Simulation summary

r²SCAN run on Zr₂Ta₂Rh (I4/mmm, tetragonal) finished: formation energy = -0.33 eV atom⁻¹
HSE run on Pb4ZnS3Se2 (I4mm) finished: atomic volume = 26.5 Å³ per atom
PET-MAD-S 1.6 (machine-learned potential) run on KSe (dipotassium diselenide) (Immm, orthorhombic) finished: formation energy = -1.11 eV atom⁻¹
SCAN+rVV10 run on Hg2SSe (P-4m2) finished: atomic volume = 27.1 Å³ per atom
HSE run on Sr₂SnS₄ (P2₁/m, monoclinic) finished: computed minimum direct band gap = 3.220 eV, hole effective mass (harmonic mean over directions) = 0.700 mₑ
HSEsol run on ZrSi₇ (Fm-3m, cubic), on the lattice of ZrAl7 (remark: doubtful) finished: mean density of states in a window of roughly ±0.2 eV centred on EF = 0.397 states/eV per atom
HSE run on InAl₃As₂Sb₂ (R3m, rhombohedral), on the lattice of InAl3P2Sb2 finished: computed band gap = 1.34 eV
SevenNet-l3i5 (machine-learned potential) run on La₂SeSCl₂ (Pmn2₁, orthorhombic) finished: atomic volume = 24.8 Å³ per atom
r²SCAN run on KZrPO₅ (C2/c, monoclinic) finished: computed band gap = 4.40 eV
GGA-PBEsol run on MnNiAl (P4/nmm) finished: lowest ω_opt(Γ) (< 0 if imaginary) = 152.4 cm^-1
HISS run on Ti₄RuAlN₂ (P-6m2, hexagonal) finished: mean density of states in a window of roughly ±0.2 eV centred on EF = 0.448 states/eV per atom
HSE run on NbVN2 (Pmm2), 1 + 1 superlattice finished: atomic volume = 9.5 Å³ per atom
SCAN run on Pt₅InGa (P4/mmm, tetragonal) finished: computed band gap = 0.00 eV
optPBE-vdW run on RbLiCaTe₂ (I-4m2, tetragonal) finished: atomic volume = 37.2 Å³ per atom
r²SCAN run on SiS₂ (silicon disulfide) (Pnnm, orthorhombic) finished: atomic volume = 17.1 Å³ per atom [experiment: SiS2 (I-42d): volume 21.34 Å³/atom (diffraction)]
r²SCAN run on MoPt (Pmma, orthorhombic), -0.8% biaxial strain in the (010) plane (remark: without LO-TO splitting) finished: highest optical phonon frequency at Γ = 230 cm^-1
r²SCAN+SOC run on Au4CuIn (C2/m) finished: atomic volume = 17.1 Å³ per atom
B3PW91 run on BaVPO₆ (P312, trigonal), on the lattice of BaVAsO6 finished: computed band gap = 2.99 eV
MACE-MPA-0 (machine-learned potential) run on CrCoPd2 (P4/mmm) (remark: without LO-TO splitting) finished: highest optical phonon frequency at Γ = 213 cm^-1
r²SCAN run on BaCa3Se4 (P4/mmm), at 4 GPa finished: lowest ω_opt(Γ) (< 0 if imaginary) = 46.53 cm^-1, mean clamped-ion dielectric constant = 5.189, directionally averaged long-wavelength refractive index = 2.278, optical anisotropy Δn (ne − no) = 0.001
HSE run on NiGaF₆ (R-3, rhombohedral) (remark: doubtful: a missing or small moment may come from starting with too little spin, or none) finished: largest on-site spin moment = 0.927 μ_B
r²SCAN+D3(BJ) run on AcScSeO₆ (P312, trigonal) finished: formation energy = -2.50 eV atom⁻¹
HSE12s run on LaMo₂Sn₂C (P4/mmm, tetragonal) finished: atomic volume = 19.1 Å³ per atom
r²SCAN run on SrCa2Mg6Sb6 (P-31m) finished: computed band gap = 1.25 eV
PET-OMat-S (machine-learned potential) run on PtRh₂Al₄ (Cmmm, orthorhombic) finished: atomic volume = 15.2 Å³ per atom
rev-vdW-DF2 run on FeCu₂Pt (P4/mmm, tetragonal) finished: net magnetization = 0.86 μB/atom
HSE run on Co₂ZnSn (Fm-3m, cubic), +2.4% biaxial strain in the (110) plane (remark: doubtful) finished: atomic volume = 15.7 Å³ per atom
PET-OMAD-S (machine-learned potential) run on Sc₂RuIr (P4/mmm, tetragonal) finished: atomic volume = 16.0 Å³ per atom
SevenNet-l3i5 (machine-learned potential) run on KRb₂CuO₂ (I4/mmm, tetragonal) (remark: without LO-TO splitting) finished: highest optical phonon frequency at Γ = 616 cm^-1
r²SCAN run on Bi₂VSbO₈ (I-4, tetragonal), at 10 GPa finished: εs = 34.3
GGA-PBEsol run on Ge₃Sn₂SeTe₄ (I4mm, tetragonal) finished: lowest ω_opt(Γ) (< 0 if imaginary) = -103.5 cm^-1
r²SCAN run on Al₃NPAs (Imm2, orthorhombic), at 7.5 GPa finished: lattice parameter a = 3.620 Å, b = 3.623 Å, lattice constant c = 14.66 Å, mass per unit volume = 3.468 g/cm^3, nearest-neighbor distance averaged over all atoms = 2.137 Å, minimum distance from As to its nearest neighbors = 2.335 Å